We ran rVV10 on CoPd3Ni4 in I4/mmm and found that its density of electronic states g(E) within roughly 0.2 eV on either side of the Fermi level is 1.457 states/eV per atom, its spin polarization near the Fermi level is -75.77 %, its largest on-site spin moment is 1.972 μB, its MAE (positive for easy axis) is 0.010 meV atom⁻¹, its magnetocrystalline anisotropy constant K (K > 0 for an easy axis) is 0.128 MJ/m³ and its local orbital moment on the most magnetic species is 0.122 μB. When the cerium iridium oxide Ce6IrO12 in R-3 is calculated with DFT (PBEsol), the largest on-site spin moment is 0.495 μB. We ran DFT (PBEsol) on intermetallic MnRhCoAl in F-43m and found that its net magnetization is 1.01 μB/atom. We ran rev-vdW-DF2 on h-boron nitride in P6_3/mmc (-4.5% equibiaxial strain in (0001)) and found that its E(ε) − E(0) is 138.2 meV atom⁻¹ and its mean in-plane stress (negative in compression) is -61.29 GPa. We ran OFR2 on SnAu in R-3m and found that its atomic volume is 22.4 A^3/atom. Experiment gives SnAu (P63/mmc) a volume of 22.35 Å³/atom (diffraction). When ZrMn6Ge6 in P6/mmm (spins parallel) is calculated with WC, the atomic volume is 13.9 A^3/atom. In experiments on ZrMn6Ge6 (P6/mmm), the volume is 14.27 Å³/atom (diffraction). We ran PET-OMat-S (machine-learned potential) on the calcium ruthenium lead oxide CaRuPb2O6 in R-3 (ε_[1-100] = +1.5%, uniaxial) and found that its atomic volume is 14.3 A^3/atom. When intermetallic Sc2Pd3Ag in P4mm is calculated with SevenNet-0 (machine-learned potential), the incompressibility is 119 GPa. We ran HSE12 on the iron bismuth oxide FeBi3O7 in C222_1 (remark: not the ground state) and found that its net magnetization is 0.27 μB/atom. When InAlPSb in P2221 is calculated with optPBE-vdW, the E_f is -0.25 eV/atom. We ran GAM on the sodium osmium bromide NaOsBr6 in R-3m (external pressure of 1 GPa) and found that its atomic volume is 34.3 A^3/atom. When CsLiWO4 (caesium lithium tungstate) in I-4 is calculated with DFT (PBEsol), the volumetric mass density is 4.230 g/cm3, the mean distance to the closest neighbouring atom is 2.009 Å, the cell length a is 5.973 Å, the lattice parameter c is 8.531 Å and the average of the 4 shortest interatomic distances from the Cs site is 3.148 Å. When GeSSeSn in Pmm2 is calculated with HSE06 hybrid DFT, the calculated E_g (direct) is 1.086 eV. We ran r2SCAN meta-GGA on BaSrNb4O12 (SBN50) in P2/m (-1.2% equibiaxial strain in (100)) and found that its cell length a is 6.114 Å, its unit-cell edge length b is 3.827 Å, its lattice parameter c is 10.37 Å, its volumetric mass density is 5.396 g/cm3, its mean distance to the closest neighbouring atom is 1.980 Å and its minimum distance from Nb to its nearest neighbors is 1.864 Å. When intermetallic RuAg6Pd2 in Immm (keeping the RuPd2Pt6 lattice) is calculated with r2SCAN meta-GGA (remark: doubtful), the density of electronic states g(E) within roughly 0.2 eV on either side of the Fermi level is 0.573 states/eV per atom and the largest on-site spin moment is 1.769 μB. When intermetallic UCr2 in Imma is calculated with SevenNet-0 (machine-learned potential) (remark: doubtful: the cell is unstable against strain in DFT), the incompressibility is 183 GPa. When Al2Ga4PSb5 in P3m1 (ε_[1-100] = +2.25%, uniaxial) is calculated with HSEsol, the calculated E_g (direct) is 0.210 eV. We ran r2SCAN meta-GGA on intermetallic BaPb5 in P6/mmm and found that its E_f is -0.34 eV/atom. When the zinc tin mercury sulfide Zn3SnHg2S6 in P1 (ε_[100] = -1.2%, uniaxial) is calculated with HSE06 hybrid DFT, the atomic volume is 23.7 A^3/atom. When intermetallic NiPtAuZn in P4/mmm (NM calculation) is calculated with DFT (PBEsol), the density of electronic states g(E) within roughly 0.4 eV on either side of the Fermi level is 0.935 states/eV per atom and the total energy relative to the FM-initialised calculation is 0.99 meV per Ni atom. We ran G0W0+BSE on AlO6SiTa in P4_2nm and found that its E_b (lowest direct exciton) is 0.682 eV and its index of refraction at 589 nm (excitons included) is 2.026. When NOZr4 in P-42_1m is calculated with MACE-MPA-0 (machine-learned potential), the atomic volume is 16.3 A^3/atom. We ran r2SCAN meta-GGA on Fe2TeSeS2 in Pm and found that its E_f is -0.24 eV/atom. We ran DFT (PBEsol) on the potassium lanthanum tin oxide KLaSn2O6 in P4/mmm and found that its elastic tensor component C33 is 301.0 GPa, its elastic tensor component C44 is 76.72 GPa, its Poisson's ratio (Hill) is 0.264, its longitudinal sound velocity v_l (polycrystalline) is 6.573 km/s, its transverse acoustic velocity v_T in polycrystalline form is 3.720 km/s and its Debye temperature from elastic constants is 518.6 K. When intermetallic Cu3Al in P6_3/mmc is calculated with LAK, the density of electronic states g(E) within roughly 0.2 eV on either side of the Fermi level is 0.300 states/eV per atom. We ran HSE06 hybrid DFT on Ir3Fe in Cmcm (+2% biaxial strain in the (001) plane, other dimensions held) and found that its calculated VBM–CBM gap is 0.00 eV. We ran PET-OMat-S (machine-learned potential) on Ag2GeS3SeSr in P2_1 and found that its atomic volume is 24.2 A^3/atom. When intermetallic TiCoCu in P4/nmm is calculated with DFT (PBEsol), the net magnetization is 0.16 μB/atom. We ran HSE06+D3 on Se4TeZr in C2/m (+1.5% equibiaxial strain in (100)) and found that its atomic volume is 27.7 A^3/atom. When intermetallic Sc2Pt9Ga in P4/mmm is calculated with DFT (PBEsol), the density of electronic states g(E) within roughly 0.4 eV on either side of the Fermi level is 0.579 states/eV per atom, the Hill-averaged shear modulus G_H is 98.19 GPa, the E_Hill is 258.5 GPa, the elastic tensor component C11 is 330.9 GPa, the elastic tensor component C12 is 186.0 GPa and the elastic tensor component C13 is 186.4 GPa. We ran DFT (PBEsol) on the cerium silver gold germanide Ce2AgAuGe2 in P3m1 and found that its spin polarization near the Fermi level is 91.53 % and its largest on-site spin moment is 0.823 μB. When HfPdAg in I4mm is calculated with MACE-MPA-0 (machine-learned potential), the elastic tensor component C44 is 62.35 GPa and the Poisson's ratio (Hill) is 0.346.